In experiments on Ni0.75Pd0.25 (alloy, Fm-3m) at ambient pressure, the saturation moment per atom is 0.59 μB. PBEsol gives Ni3Pd (space group Fm-3m) (at 7.5 GPa) a net magnetization of 0.4 μB/atom. PBE+U predicts that tetragonal F1 O4 Pb3 V1 (space group I4/mcm, #140) has a net magnetization of 0.0 μB/atom. PBEsol predicts that orthorhombic Ge1 Ni2 Zn1 Zr2 (space group Amm2, #38) (uniaxial [010] strain of -1%) has a net magnetization of 0.0 μB/atom. PBEsol gives tetragonal Co3 Fe1 Mn1 Ni3 (space group P-4m2, #115) a net magnetization of 1.5 μB/atom. PBEsol gives tetragonal Ag1 Gd1 O1 Se1 (space group I41md, #109) a net magnetization of 1.8 μB/atom. PBEsol gives monoclinic B4 Co1 Fe3 (space group Pm, #6) (biaxial ε_∥ = -3.6%, (010) plane) a net magnetization of 0.4 μB/atom. r2SCAN predicts that rhombohedral Mn8 O13 Tl1 (space group R-3, #148) has a net magnetization of 1.4 μB/atom. PBE+U predicts that EuTiGe2 (space group Cmmm) has a net magnetization of 1.8 μB/atom. PBEsol gives rhombohedral Fe3 Mo3 Sn2 (space group R-3m, #166) a net magnetization of 0.6 μB/atom. LDA gives cubic Co4 Ta1 V1 (space group F-43m, #216) a net magnetization of 0.0 μB/atom. RPBE gives rhombohedral Bi1 Fe2 O6 Sc1 (space group R3, #146) (ferromagnetic order) a net magnetization of 1.0 μB/atom. WC gives tetragonal Al2 Co1 Cu1 (space group P4/mmm, #123) a net magnetization of 0.1 μB/atom. PW91 predicts that cubic O3 Sr1 V1 (space group Pm-3m, #221) (fixed SrMoO3 cell) has a net magnetization of 0.1 μB/atom. PBE gives Fe5Ni2 (space group C2/m) a net magnetization of 2.0 μB/atom. PBE gives hexagonal Br2 Mo1 N2 Ta1 (space group P-6m2, #187) (fixed TaMoN2I2 cell) a net magnetization of 0.0 μB/atom. PBE predicts that monoclinic Co2 Cu1 Ru3 (space group Pm, #6) (uniaxial [010] strain of -2%) has a net magnetization of 0.4 μB/atom. LDA gives Co6TiSiGe5 (space group P6mm) (-0.75% uniaxial strain along [0001]) a net magnetization of 0.0 μB/atom. PBEsol gives Ca3FeN3 (space group P63/m) (-0.5% biaxial strain in the (0001) plane) a net magnetization of 0.0 μB/atom. r2SCAN gives MnTi2HfO6 (space group R3) a net magnetization of 0.6 μB/atom. r2SCAN predicts that tetragonal Fe2 Mn1 Ni9 (space group P4/mmm, #123) has a net magnetization of 1.3 μB/atom. In experiments on Mn1 Pt1 Sb1 (F-43m), the saturation moment per atom is 1.38 μB. PBEsol predicts that cubic Mn1 Pt1 Sb1 (space group P-43m, #215) has a net magnetization of 1.3 μB/atom. Experiment gives Co3Sn2S2 (R-3m) a saturation moment per atom of 0.1286 μB (single crystal, 2 K, SQUID magnetometry). PBEsol gives shandite-type Co3Sn2S2 a net magnetization of 0.1 μB/atom. In experiments on SrRuO3 (orthorhombic perovskite, Pnma), the saturation moment per atom is 0.32 μB (single crystal, magnetization). PBE predicts that cubic perovskite SrRuO3 has a net magnetization of 0.3 μB/atom. LDA gives monoclinic Ag1 Cr2 Cu1 Se4 (space group Cm, #8) a net magnetization of 0.8 μB/atom.